Simulation summary

formula & space group & system & functional & remark & result & experiment \\
\hline
Ti3CrW2N6 & P-6 & - & DFT-PBE & doubtful: it includes the strain energy of another functional's geometry & formation enthalpy -0.88 eV per atom & - \\
WC-type NbN & - & - & RPBE & doubtful: it includes the strain energy of another functional's geometry & formation enthalpy -0.98 eV per atom & NbN (ε, hexagonal, P63/mmc): formation enthalpy -234 kJ/mol \\
Al3PAsSb & P3m1 & under +1.5% shear between [0001] and [11-20] & PET-OMAD-S (machine-learned potential) & - & E(ε) − E(0) 0.505 meV per atom; τ_shear 0.448 GPa & - \\
rutile MnF2 & P4_2/mnm & - & MACE-MPA-0 (machine-learned potential) & - & atomic volume 13.9 Å³ per atom & volume 13.10 Å³/atom (diffraction) \\
Co2NiSi6 & I4/mmm & +2% [110] uniaxial strain & PET-OMAD-S (machine-learned potential) & - & atomic volume 12.7 Å³ per atom & - \\
cubic Laves phase CaPd2 & - & under 4.5 GPa pressure & DFT-r2SCAN & - & density of electronic states g(E) within roughly 0.2 eV on either side of the Fermi level 0.502 states/eV per atom & - \\
MgAgP & Pnma & biaxial ε∥ = -1.5%, (001) plane & DFT-PBE & without LO-TO splitting & highest optical phonon frequency at Γ 301 1/cm & - \\
Mn2SeSO8 & Amm2 & - & PBE+U & - & largest atomic spin magnetic moment 4.679 Bohr magnetons & - \\
NdHoNi2O6 & P4/mmm & - & PBE+U & - & formation enthalpy -2.32 eV per atom & - \\
AlCu2InO4 & P-3m1 & -2.4% (0001) biaxial strain, out-of-plane dimension fixed & DFT-HSE06 & - & calculated electronic band gap 2.20 eV & - \\
Mg3ZnCd2S3Se3 & Cm & -1.5% [010] uniaxial strain & DFT-r2SCAN & - & electron effective mass 0.20 mₑ & - \\
rock salt CdTe & - & - & DFT-PBEsol & - & ρ 7.380 g/cc; mean nearest-neighbour distance 3.000 Å; lattice parameter a 6.000 Å; average nearest-neighbor distance at the 6-coordinate Te site 3.000 Å & CdTe (cubic, F-43m): density 5.85 g/cm³ \\
NaLiO8Cl2 & Amm2 & +1.2% biaxial strain in the (100) plane & DFT-PBE & - & atomic volume 14.0 Å³ per atom & - \\
WSnTe4 & P-6m2 & - & rev-vdW-DF2 & - & density of electronic states g(E) within roughly 0.2 eV on either side of the Fermi level 0.389 states/eV per atom & - \\
CdSeO4 & Cmcm & +1.5% [100] uniaxial strain & DFT-r2SCAN & - & E(ε) − E(0) 0.966 meV per atom; applied uniaxial stress (σ > 0 for tension) 1.442 GPa & - \\
PdPt2Ni2 & Imm2 & - & r²SCAN+rVV10 & - & total magnetic moment per atom 0.57 μB/atom & - \\
D022 Mn3Ga & I4/mmm & - & DFT (LDA) & - & total magnetic moment per atom 0.36 μB/atom & saturation moment per atom 0.26 μB (D022) \\
Hf7V & P-6m2 & on the lattice of Ti7V & BLYP & - & density of electronic states g(E) within roughly 0.2 eV on either side of the Fermi level 0.889 states/eV per atom; spin polarization near EF 10.52 %; largest atomic spin magnetic moment 0.819 Bohr magnetons & - \\
orthorhombic Ag3Sn & - & - & MS2 & - & density of electronic states g(E) within roughly 0.2 eV on either side of the Fermi level 0.286 states/eV per atom & - \\
NbSSe & R3m & - & PBE+D3(BJ) & - & density of electronic states g(E) within roughly 0.2 eV on either side of the Fermi level 0.887 states/eV per atom; mean Fermi speed 2.315 10⁵ m/s & - \\
AgV2Sb3 & P-4m2 & - & DFT-r2SCAN & - & density of electronic states g(E) within roughly 0.2 eV on either side of the Fermi level 0.317 states/eV per atom; spin polarization near EF -14.38 %; largest atomic spin magnetic moment 1.320 Bohr magnetons & - \\
Sc2CO & R3m & - & SevenNet-l3i5 (machine-learned potential) & - & atomic volume 14.8 Å³ per atom & - \\
MnTe & Fm-3m & - & SCAN & not the ground state & total magnetic moment per atom 2.36 μB/atom & - \\
SrHF & F-43m & biaxial ε∥ = +0.75%, (001) plane & GW (G0W0@PBE) & - & calculated Eg^dir 7.591 eV & - \\
RuCd2Al & Pm & - & DFT-PBE & doubtful: it includes the strain energy of another functional's geometry & formation enthalpy 0.08 eV per atom & - \\
ordered W0.5Mo0.5O3 & Imma & under +5.4% shear between [010] and [001] & PBE0@PBE & - & calculated Eg^dir 2.391 eV & - \\
Ag2Ni3 & R-3m & - & DFT-PBEsol & - & ρ 10.00 g/cc; mean nearest-neighbour distance 2.513 Å; lattice parameter a 2.658 Å; lattice constant c 31.88 Å; average nearest-neighbor distance at the 12-coordinate Ni site 2.582 Å & - \\
RhCo7 & C2/m & - & DFT-PBEsol & - & total magnetic moment per atom 1.53 μB/atom & - \\
Bi2Te3 & R-3m & - & r²SCAN+D3(BJ) & - & electron effective mass 0.11 mₑ & electron mass 0.58 m_e (tetradymite, density-of-states) \\
Ga4Te2SeS & - & freestanding sheet, uniaxial strain εxx = +1%, x ∥ shortest lattice vector & DFT (LDA) & - & calculated electronic band gap 1.46 eV & - \\
Sr2AlBiO6 & P4/mmm & - & DFT-PBEsol & - & atomic volume 12.9 Å³ per atom & - \\
CuAu-type CuInS2 & - & under 2 GPa pressure & PET-MAD-S 1.6 (machine-learned potential) & - & arithmetic mean of the Voigt and Reuss shear moduli 22.34 GPa; Young's modulus (Voigt–Reuss–Hill average) 61.34 GPa; stiffness matrix element C11 126.5 GPa; stiffness matrix element C12 47.75 GPa; stiffness matrix element C13 70.92 GPa; stiffness matrix element C33 94.12 GPa & - \\